Calculated properties

Compound & Symmetry & Case & Theory & Remark & Result & experiment \\
\hline
cubic SRO & - & at 5 GPa & PBEsol & - & density of states within about 0.2 eV of the Fermi level 0.604 states/eV per atom; spin polarisation near the Fermi level 8.67 %; largest spin moment on one atom 0.676 μB & SrRuO3 (Pnma) at ambient pressure: ordered moment = 1.4 μB (for Ru, neutron powder diffraction) \\
ScZrTaV & Pmm2 & - & PBE & - & density of states within about 0.2 eV of the Fermi level 1.079 states/eV per atom; mean Fermi velocity 3.015 10⁵ m/s & - \\
AgIn & P-3m1 & - & r²SCAN+SOC & doubtful: the k-mesh, or the interpolation on it, may be too coarse & density of states within about 0.2 eV of the Fermi level 0.378 states/eV per atom; mean Fermi velocity 9.070 10⁵ m/s & - \\
Zr2InS3 & P-3m1 & at 0.5 GPa & PBE & - & density of states within about 0.2 eV of the Fermi level 0.470 states/eV per atom & - \\
CdSiSeTe2 & R3m & -1.2% biaxial strain in the (0001) plane & LDA & doubtful: the k-mesh, or the interpolation on it, may be too coarse & density of states within about 0.2 eV of the Fermi level 0.373 states/eV per atom & - \\
triniobium tin & Pm-3n & at the lattice parameters of Nb3Ge & PBEsol & - & density of states within about 0.2 eV of the Fermi level 1.332 states/eV per atom & - \\
VTi2C2N & P-3m1 & - & PBEsol & - & density of states within about 0.2 eV of the Fermi level 0.302 states/eV per atom; Drude plasma energy (mean over directions) 4.260 eV; Drude plasma energy (in the basal plane) 4.627 eV; Drude plasma energy (along c) 3.408 eV; resistivity times mean free path, ρλ (mean over directions) 13.58 10⁻¹⁶ Ω m²; resistivity times mean free path, ρλ (in the basal plane) 11.90 10⁻¹⁶ Ω m² & - \\
TaMoN2Br2 & P-6m2 & - & PBE & - & density of states within about 0.2 eV of the Fermi level 0.769 states/eV per atom & - \\
RuNiGe2 & Pmc21 & -1.2% biaxial strain in the (001) plane & PBEsol & - & density of states within about 0.2 eV of the Fermi level 0.306 states/eV per atom; energy relative to the unstrained cell 3.508 meV/atom; mean in-plane stress, positive in tension -3.196 GPa & - \\
PtNi3SiGe3 & Pm & - & PBE & - & density of states within about 0.2 eV of the Fermi level 0.313 states/eV per atom & - \\
Re3Co3Pt2 & Amm2 & - & WC & - & density of states within about 0.2 eV of the Fermi level 0.884 states/eV per atom; spin polarisation near the Fermi level -11.26 %; largest spin moment on one atom 1.357 μB & - \\
cadmium selenide & Fm-3m & uniaxial [111] strain of +2.4% & PBE & doubtful & density of states within about 0.2 eV of the Fermi level 0.183 states/eV per atom & - \\
body-centered cubic potassium metal & - & - & LDA+SOC & - & density of states within about 0.2 eV of the Fermi level 0.741 states/eV per atom; mean Fermi velocity 8.289 10⁵ m/s & - \\
SnGe & P3m1 & - & r2SCAN & - & density of states within about 0.2 eV of the Fermi level 0.468 states/eV per atom; mean Fermi velocity 10.21 10⁵ m/s & - \\
PtPdSi2 & Pmc21 & +3.6% isotropic strain within the (010) plane & r2SCAN & - & density of states within about 0.2 eV of the Fermi level 0.237 states/eV per atom; mean in-plane stress, positive in tension 7.909 GPa & - \\
HfZrTi2Se8 & - & sheet & PBE & doubtful & density of states within about 0.2 eV of the Fermi level 0.170 states/eV per atom & - \\
HfMoN2 & Pmm2 & at the lattice parameters of WMoN2 & PBEsol & - & density of states within about 0.2 eV of the Fermi level 0.073 states/eV per atom & - \\
TaWS4 & - & isolated sheet, uniaxial strain of +3% parallel to the shortest primitive vector & PBE & - & density of states within about 0.2 eV of the Fermi level 0.389 states/eV per atom; energy relative to the unstrained cell 9.817 meV/atom; uniaxial stress, positive in tension 3.270 N/m & - \\
Cu2PbPAs & P4mm & - & WC & - & density of states within about 0.2 eV of the Fermi level 0.341 states/eV per atom & - \\
MnCoCuPb & F-43m & - & PBE & - & density of states within about 0.2 eV of the Fermi level 0.888 states/eV per atom; mean Fermi velocity 3.419 10⁵ m/s; spin polarisation near the Fermi level -41.34 %; largest spin moment on one atom 3.447 μB & - \\
ReSSe & P63mc & - & r2SCAN & doubtful: the k-mesh, or the interpolation on it, may be too coarse & density of states within about 0.2 eV of the Fermi level 0.695 states/eV per atom & - \\
Au2AgSn & P-6m2 & -0.8% isotropic strain within the (0001) plane & r²SCAN+rVV10 & - & density of states within about 0.2 eV of the Fermi level 0.463 states/eV per atom; mean Fermi velocity 8.464 10⁵ m/s & - \\
Nb3S4Se2 & - & isolated sheet & GFN1-xTB (tight binding) & - & density of states within about 0.2 eV of the Fermi level 1.511 states/eV per atom & - \\
Sc3W3Sb2 & Amm2 & at 2 GPa & r2SCAN & - & density of states within about 0.2 eV of the Fermi level 0.748 states/eV per atom & - \\